Computed values

formula; space group; system; method; calculated direct band gap [eV]; experiment
langasite-type Sr3Ga3Si2TaO14; -; -; HSE06; 5.897; -
Cd6SSe5; Cm, monoclinic; -; HSE06@PBE; 1.376; -
ordered SnS1.25Se0.75; Cm, monoclinic; -2.4% biaxial strain parallel to (001); HSE06@PBE; 1.034; unstrained SnS1.25Se0.75 (alloy, P-3m1): optical gap 1.71 eV (300 K, piezoreflectance)
Ta2ScLaO8; P2, monoclinic; at the lattice parameters of YScTa2O8; rSCAN; 4.588; -